DFT results

* ordered NbAs0.125P0.875 [C2], +0.5% uniaxial strain parallel to [100]: DFT (PBE) energy relative to the unstrained structure 0.428 meV per atom, uniaxial stress (+ tensile, − compressive) 1.798 GPa
* ordered Ta0.5Nb0.5N [Cm]: PET-OMAD-S (machine-learned potential) average volume per atom 10.7 Å³ per atom
* AuCr2CoO4 [C2/m]: DFT (PBE) mass density 7.555 g/cc, mean nearest-neighbor separation 1.974 angstrom, length of lattice vector a 12.06 angstrom, lattice constant b 3.010 angstrom, c-axis length 5.186 angstrom, lattice parameter β (conventional cell) 98.36 degrees
* Ta3VS10 [Pm], at 5 GPa: DFT (PBE) calculated energy band gap 0.00 eV
* PdSeS [Pca21], under biaxial strain of +1.6% in the (001) plane, other dimensions fixed: HSEsol calculated energy band gap 0.55 eV; vs experimental value: unstrained PdSeS (PdS2 type): band gap = 0.65 eV
* cubic caesium lead chloride [Pm-3m], -1.6% biaxial strain parallel to (001): SevenNet-0 (machine-learned potential) (remark: without LO-TO splitting) highest optical phonon frequency at Γ 131 1/cm
* SnSi5C6 [Cm], -2% biaxial strain parallel to (001): GFN1-xTB (tight binding) (remark: doubtful) effective mass of electrons 0.42 m_e
* Pb2Sn4SSe5 [Cm], -0.5% uniaxial strain along [001]: DFT (r2SCAN) distance from S to its farthest first-shell neighbor 3.205 angstrom, average Poisson strain 0.112 %
* ordered Al0.5In0.5GaO3 [R3]: DFT (PBE) directionally averaged hole effective mass (harmonic mean) 1.706 m_e
* Ag3Cu3In2 [Pmm2], -2% uniaxial strain along [100]: TPSS near-Fermi-level density of states (DOS, window half-width ≈ 0.2 eV) 0.296 states/eV per atom
* TiTaNbRu3 [Pmm2], at 8 GPa: RPBE near-Fermi-level density of states (DOS, window half-width ≈ 0.4 eV) 0.778 states/eV per atom
* BeHgZn2Te4 [I-42m]: DFT (PBEsol) directionally averaged hole effective mass (harmonic mean) 0.172 m_e, energy per atom referenced to the Pmm2-ordered phase with 29% unlike pairs -0.579 meV per atom
* SnSi11 [C222], -1.5% biaxial strain parallel to (001): PET-MAD-S 1.6 (machine-learned potential) average volume per atom 16.1 Å³ per atom
* Au4In3Sn [Pmm2], under biaxial strain of +3% in the (010) plane, other dimensions fixed: PET-OMat-S (machine-learned potential) energy relative to the unstrained structure 15.90 meV per atom, average in-plane stress (tensile positive) 3.521 GPa
* Ba2Fe4S3Se3 [Amm2], +4.5% shear strain between [010] and [001]: optB88-vdW (remark: doubtful) near-Fermi-level density of states (DOS, window half-width ≈ 0.4 eV) 0.661 states/eV per atom
* ordered Ge0.6Si0.4 [R-3m], +2.4% biaxial strain parallel to (0001): PET-OMAD-S (machine-learned potential) energy relative to the unstrained structure 12.25 meV per atom, average in-plane stress (tensile positive) 3.690 GPa
* RuCo2Si6 [P-3m1]: PET-OMat-S (machine-learned potential) K_0 153 GPa
* LiHV2O6 [R3], at 1.5 GPa: hybrid DFT (HSE06) calculated E_g^dir 3.656 eV
* CdO [Fm-3m]: DFT-LDA average volume per atom 12.4 Å³ per atom; vs experimental value: volume = 12.95 Å³/atom (diffraction)
* TaCrN2 [P3m1]: DFT (PBE) near-Fermi-level density of states (DOS, window half-width ≈ 0.2 eV) 0.476 states/eV per atom, ⟨v_F⟩ 3.605 10⁵ m/s, spin polarisation near the Fermi level 1.68 %, maximum atom-resolved spin moment 1.646 μ_B
* Pb3ZrHf2O9 [P4/mmm], with the lattice vectors of Ba3ZrHf2O9: hybrid DFT (HSE06) calculated energy band gap 3.49 eV
* SnSiGe2 [R3m]: PET-OMAD-S (machine-learned potential) energy per atom referenced to the P3m1-ordered phase with 33% unlike pairs 0.424 meV per atom
* zinc-blende GaAs [F-43m]: DFT (PBE) length of lattice vector a 5.769 angstrom, mass density 5.005 g/cc, mean nearest-neighbor separation 2.498 angstrom, shortest distance between gallium and a neighbouring atom 2.498 angstrom; vs experimental value: a = 5.65 Å (zincblende, 298 K), density = 5.32 g/cm³ (zincblende, 300 K)
* HgBe3S2Se2 [Pmm2]: DFT (PBEsol) average volume per atom 18.0 Å³ per atom
* VNbO4 [P21/c]: optB88-vdW magnetization M 0.33 μB/atom
* ordered Sc2Hf0.5Zr0.5O5 [Amm2], -1.5% biaxial strain parallel to (001): DFT (PBE) (remark: doubtful) effective mass of electrons 2.40 m_e
* CaMnS3 [P63mc]: DFT (r2SCAN) (remark: doubtful: it includes the strain energy of another functional's geometry) heat of formation -1.20 eV per atom
* AlB7N8 [P-6m2], at 1.5 GPa: PBE+D3(BJ) directionally averaged hole effective mass (harmonic mean) 1.351 m_e
* CaNaO2 [P4/mmm]: DFT (PBE) (remark: doubtful: it includes the strain energy of another functional's geometry) heat of formation -1.78 eV per atom
* Bi5SbSe2Te7 [P3m1]: PET-OMat-S+D3(BJ) (machine-learned potential) lowest zone-centre optic mode frequency (negative when imaginary) 16.50 1/cm
* NaLaTiO4 [I4mm]: DFT (PBEsol) heat of formation -3.05 eV per atom
* NbMo3S8 [Imm2], +1.6% biaxial strain parallel to (010): PBE+D3(BJ) average volume per atom 18.0 Å³ per atom